We ran PBEsol on In2GaSb3 in P3m1 and found that its atomic volume is 32.6 Å³ per atom.
We ran HSE06 on Sc3AgAl2 in P4/mmm and found that its atomic volume is 19.7 Å³ per atom.
When Li2InGaO4 in I-4 (at 3 GPa) is calculated with PET-OMat-S+D3(BJ) (machine-learned potential), the atomic volume is 11.5 Å³ per atom.
When Zr2GaSb3 in P-4m2 is calculated with r²SCAN, the atomic volume is 22.6 Å³ per atom.
When CuTiGe in I4/mmm is calculated with PBEsol, the atomic volume is 14.2 Å³ per atom.
Experiment gives LiNbO3 (R-3) a volume of 11.26 Å³/atom (diffraction). When ilmenite-type LiNbO3 in R-3 is calculated with rev-vdW-DF2, the atomic volume is 11.3 Å³ per atom.
When SnCd2ZnO4 in Imma is calculated with MACE-MPA-0 (machine-learned potential), the atomic volume is 13.9 Å³ per atom.
When Th2As2Se in P-3m1 is calculated with SevenNet-0 (machine-learned potential), the atomic volume is 27.6 Å³ per atom.